We ran r2SCAN+rVV10 on Bi3AsSe3 in P21/m and found that its theoretical direct band gap is 0.58 eV. When PbMgTeO6 in P42nm is calculated with r2SCAN, the theoretical direct band gap is 0.94 eV. When BaSrO2 in P4/mmm is calculated with HSE06, the theoretical direct band gap is 3.61 eV and the theoretical band gap with SOC is 3.47 eV. We ran HSE06 on Li2BaO2 (lithium barium oxide) in P4/mbm and found that its theoretical direct band gap is 3.92 eV, its theoretical band gap with SOC is 3.82 eV, its ρ is 4.33 g/cm³ and its E_compound − E_competing phases is 105 meV/atom. When ordered InSe0.5S0.5 in R3m is calculated with HSE06, the theoretical direct band gap is 1.37 eV and the theoretical band gap with SOC is 1.35 eV. When SrTe2O7 in P2/c is calculated with HSE06, the theoretical direct band gap is 3.53 eV. When Cu2SiTeSe2 in Cc is calculated with HSE06, the theoretical direct band gap is 1.61 eV and the theoretical band gap with SOC is 1.53 eV. We ran HSE06 on Ca3SiO in P63/mmc and found that its theoretical direct band gap is 0.95 eV, its ρ is 2.60 g/cm³ and its E_compound − E_competing phases is 23 meV/atom. As measured, Ca3SiO (Pnma) has a band gap of 0.87 eV (powder, diffuse reflectance). When Ca3PbO (calcium lead oxide) in P63/mmc is calculated with HSE06, the theoretical direct band gap is 0.82 eV, the theoretical band gap with SOC is 0.52 eV, the ρ is 4.81 g/cm³ and the E_compound − E_competing phases is 22 meV/atom. When SrGeO3 in I41/a is calculated with HSE06, the theoretical direct band gap is 4.02 eV. When SrGeO3 (cubic perovskite, Pm-3m) is measured, the smallest direct gap is 3.5 eV. When Ga6Se7 (gallium selenide) in P3m1 is calculated with r2SCAN+rVV10, the theoretical direct band gap is 1.25 eV. We ran HSE06 on ZnBe2S3 in Imm2 and found that its theoretical direct band gap is 4.11 eV. We ran HSE06 on Cu2ZnSiTe4 in Pmn21 and found that its theoretical direct band gap is 1.26 eV, its theoretical band gap with SOC is 1.07 eV, its ρ is 5.63 g/cm³ and its E_compound − E_competing phases is -8 meV/atom. In the lab, Cu2ZnSiTe4 (stannite, I-42m) shows a band gap of 1.47 eV (300 K, direct). In the lab, Cu2ZnSiTe4 (tetragonal) shows a density of 5.795 g/cm³ (from X-ray cell). In the lab, Cu2ZnSiTe4 (tetragonal, I-42m) shows a band gap of 1.47 eV. When Cs2NaVTe4 in Fddd is calculated with HSE06, the theoretical direct band gap is 1.57 eV and the theoretical band gap with SOC is 1.54 eV. When Ag2CdSnSe3S in Cm is calculated with HSE06, the theoretical direct band gap is 0.82 eV. When TlPO4 in Pnma is calculated with HSE06, the theoretical direct band gap is 3.03 eV and the theoretical band gap with SOC is 2.86 eV. When KCuU2V2O12 in P21/c is calculated with r2SCANh, the theoretical direct band gap is 2.44 eV and the ρ is 4.45 g/cm³. When SrLaGaO4 in Cmcm is calculated with HSEsol, the theoretical direct band gap is 4.79 eV, the theoretical band gap with SOC is 4.74 eV, the ρ is 6.62 g/cm³ and the E_compound − E_competing phases is 8 meV/atom. When SrLaGaO4 (K2NiF4 type, I4/mmm) is measured, the density is 6.388 g/cm³. We ran HSE06 on LiNbO2 in P63/mmc and found that its theoretical direct band gap is 2.44 eV, its theoretical band gap with SOC is 2.38 eV, its ρ is 5.81 g/cm³ and its E_compound − E_competing phases is -118 meV/atom. When Cs2ZrO3 (cesium zirconium oxide) in Cmcm is calculated with r2SCAN+rVV10, the theoretical direct band gap is 3.70 eV. When Rb3Na(TeO3)2 in P-3 is calculated with HSE06, the theoretical direct band gap is 5.09 eV. When delafossite CuScO2 in R-3m is calculated with HSEsol, the theoretical direct band gap is 3.61 eV, the ρ is 4.68 g/cm³ and the E_compound − E_competing phases is -7 meV/atom. As measured, it has an optical gap of 3.88 eV (3-layer polytype, powder, UV-vis absorption spectra). We ran HSE06 on ZnSe in P3 and found that its theoretical direct band gap is 2.54 eV. When ZnSe (F-43m) is measured, the band gap is 2.69 eV (direct). When GaZrF7 (gallium zirconium fluoride) in Cmme is calculated with HSE06, the theoretical direct band gap is 7.87 eV.